Calculated properties

SrCaY2Au4Zn4 (space group C2/m), -2.4% biaxial strain in the (001) plane / DFT-HSE06 / calculated E_g: 0.00 eV
strontium metasilicate (SrSiO3) (space group Pm-3m, cubic) / B3PW91 / calculated E_g: 4.90 eV
ScYSe2 (space group P4/mmm, tetragonal) / DFT-HSE06 / calculated E_g: 0.00 eV
Si2Ge3 (space group C2/m) / DFT-HSE06 / calculated E_g: 1.07 eV [lab value: Si0.4Ge0.6 (alloy, amorphous): optical gap = 1.53 eV (film, hydrogenated (about 10 at.% H), E04 gap (absorption 10^4 cm-1), photothermal deflection spectroscopy)]
orthorhombic gadolinium scandate, uniaxially strained by +2% along [100] / B1WC / calculated E_g: 5.64 eV
zinc-blende AlP (space group F-43m), -1.5% biaxial strain in the (111) plane / r²SCAN0 / calculated E_g: 3.03 eV [lab value: unstrained AlP (zincblende, F-43m): band gap = 2.45 eV (298 K, indirect)]
PtTiS3Se (space group P3m1, trigonal), +1.6% equibiaxial strain in (0001) / HSE06+D3(BJ) / calculated E_g: 0.47 eV
SnNa2TeO6 (space group R3, rhombohedral), uniaxially strained by +2% along [0001] / DFT-PBEsol / calculated E_g: 2.61 eV
PdSiS3 (space group C2/m, monoclinic) / rVV10 / calculated E_g: 1.04 eV
CuHg2AlS4 (space group I-4) / optB88-vdW / calculated E_g: 0.20 eV
CdPb4Se2Te3 (space group R3m, rhombohedral) / TASK / calculated E_g: 1.20 eV
MnP-type nickel monosilicide (space group Pnma, orthorhombic), +2% equibiaxial strain in (100) / DFT (LDA) / calculated E_g: 0.00 eV [lab value: unstrained NiSi (Pnma): band gap = 0 eV (metallic, no gap)]
SrNa2GeI6 (space group R3, rhombohedral) / DSH / calculated E_g: 4.63 eV
scandium niobate (ScNbO4) (space group Cmc21, orthorhombic), +2.4% equibiaxial strain in (001) / HSEsol / calculated E_g: 4.26 eV [lab value: ScNbO4 (P2/c): optical gap = 4.8 eV (from a fit with excitons, not a Tauc plot, at room temperature, by diffuse reflectance, on a powder)]
Al6CuIrTi (space group P4mm, tetragonal) / SCAN / calculated E_g: 0.00 eV
L10 PtCr / HSE12 / calculated E_g: 0.00 eV
magnesium sulfide (MgS) (space group R3m, rhombohedral) / DFT-HSE06 / calculated E_g: 4.55 eV
YLaCN2O2 (space group P3m1, trigonal) / evGW0@PBEsol / calculated E_g: 5.56 eV
B3As2N (space group P3m1, trigonal) / DFT-HSE06 / calculated E_g: 0.31 eV
barium zirconate (BaZrO3) (space group R-3c, rhombohedral) / DD-r²SCANH / calculated E_g: 5.47 eV [lab value: BaZrO3 (cubic perovskite, Pm-3m): band gap = 5.33 eV]
Al3Fe2 (space group P-3m1, trigonal) / MS-PBEl (remark: not the ground state) / calculated E_g: 0.00 eV
Al4TeSe3At4 (space group P1, triclinic) / HISS / calculated E_g: 2.28 eV
HfLiNaF6 (space group P312, trigonal) / DFT-r2SCAN / calculated E_g: 8.46 eV
SnHg2GeAs2P2 (space group C2, monoclinic) / DFT-r2SCAN / calculated E_g: 0.00 eV
aluminum monoxycarbide (Al2CO) (space group P-4m2, tetragonal), +4.5% equibiaxial strain in (001) / DFT-HSE06 / calculated E_g: 2.62 eV
Bi2Ag2RbNa3 (space group Pm, monoclinic) / BLYP / calculated E_g: 0.30 eV
BiZnK2Cs2P (space group R3m, rhombohedral) / DSH / calculated E_g: 1.63 eV
PbSr4TeSe4 (space group I4/m, tetragonal) / DFT-HSE06 / calculated E_g: 2.33 eV
LaFBr2 (space group P63/mmc, hexagonal) / DFT (LDA) / calculated E_g: 3.50 eV
GaYF6 (space group Fm-3m, cubic), +2% equibiaxial strain in (001) / DFT-HSE06 / calculated E_g: 8.71 eV
LiNbO3-type zinc metastannate (space group R3c, rhombohedral) / r²SCANh / calculated E_g: 2.98 eV [lab value: band gap = 3.4 eV]
La2MgGeO6 (space group R-3, rhombohedral), uniaxially strained by +2% along [11-20] / DFT-HSE06 / calculated E_g: 5.89 eV